First-principles data

Crystal, Space group, Case, Functional, Remark, Cell volume per atom [Å3/atom], measured
tetragonal ordered Hf0.75Zr0.25O2, I-42m, -, PBE, -, 11.3, -
orthorhombic Fe3Co2Ni intermetallic, Cmmm, uniaxial strain ε = -1.5% along [100], EAM (force field), doubtful: it relaxed to a cell whose proportions differ from the given one's by over 8%, 11.4, -
orthorhombic As1 Ga3 P2, Imm2, -, r2SCAN+D3(BJ)-ATM, -, 20.8, -
α-PbO2-type tin dioxide, -, -, PBE, -, 12.2, SnO2 (P42/mnm): volume 11.92 Å³/atom (diffraction)
full-Heusler CrMn2Al, -, -, PBEsol, doubtful, 11.3, -
Li2VO2, C2/m, -, CHGNet 0.3.0 (machine-learned potential), doubtful, 9.3, -
orthorhombic Ta5WN6 (tantalum tungsten nitride), Pmm2, -, r²SCAN, -, 10.7, -
η2-AlCu, C2/m, -, PBE, -, 14.2, volume 14.03 Å³/atom (diffraction)
monoclinic C1 Ge1 Si3, Cm, biaxially strained by +3% in the (001) plane, PET-OMat-S (machine-learned potential), -, 17.2, -
cubic lanthanum aluminate, Pm-3m, biaxially strained by +2.4% in the (111) plane, PBEsol, -, 11.1, unstrained LaAlO3 (Pm-3m): volume 11.11 Å³/atom (diffraction)
orthorhombic Sb1 Sc1 Se1 Te2, Imm2, -, PET-OMat-S (machine-learned potential), -, 29.1, -
tetragonal Ba3ZrTi2O9 (barium zirconium titanium oxide), P4mm, biaxially strained by -3.6% in the (001) plane, PBEsol, -, 13.3, -
tetragonal CaCu2O4 (calcium copper oxide), I41/a, biaxially strained by -1.5% in the (001) plane, PBEsol, -, 10.7, -
YSc2AlN4, Fmmm, -, PBEsol, -, 11.4, -
Sn2GeSiO8, I-4, +0.8% biaxial strain in the (110) plane, PBEsol, -, 10.2, -
BC8 silicon, -, -, PBE, -, 18.5, volume 18.26 Å³/atom (diffraction)
monoclinic TaNb2N3 (tantalum niobium nitride), P21/m, uniaxial strain ε = +2% along [001], PET-OMat-S (machine-learned potential), -, 11.0, -
In3NSb2, Immm, at 3 GPa, PBE+D3(BJ), -, 21.4, -
orthorhombic CoMoSi4 (cobalt molybdenum silicide), Cmmm, -, PBEsol, -, 12.7, -
tetragonal ScGaAl2P4 (scandium gallium aluminum phosphide), P4/mmm, biaxially strained by +1% in the (001) plane, MACE-MPA-0 (machine-learned potential), -, 17.4, -
hexagonal Ge1 Pd3 Pt3 Si2, P-6, -, MACE-MPA-0 (machine-learned potential), -, 15.0, -
cubic gold diantimonide, Fm-3m, -, PBE, -, 27.7, volume 24.57 Å³/atom (diffraction)
Au2S3, Fdd2, -, PBEsol, -, 20.1, -
trigonal Ge4 Pb3 Si1, P3m1, uniaxial strain ε = -0.75% along [1-100], PBEsol, -, 28.6, -
ZrNi6Si6, P6/mmm, -0.75% uniaxial strain along [0001], PBEsol, -, 12.0, -
hexagonal As4 Ge3, P63/m, -, PET-MAD-S 1.6 (machine-learned potential), -, 27.1, -
cubic copper, Fm-3m, -, EAM (force field), -, 11.8, "volume 11.49 Å³/atom (180 K, diffraction)"
Ta2NbCo9, P4/mmm, +0.75% uniaxial strain along [110], PBE, -, 12.1, -
rhombohedral As2 In4 N1 P1, R3m, uniaxial strain ε = -1.5% along [0001], MACE-MPA-0 (machine-learned potential), -, 25.0, -
wurtzite cadmium telluride, P63mc, Cmc21 symmetry before relaxation, PBEsol+D3(BJ), -, 33.2, CdTe (F-43m): volume 34.01 Å³/atom (diffraction)
NaCuSnN2, P-4m2, -, PBE, -, 16.1, -
rutile manganese(II) fluoride, -, -, PBEsol, -, 13.1, volume 13.10 Å³/atom (diffraction)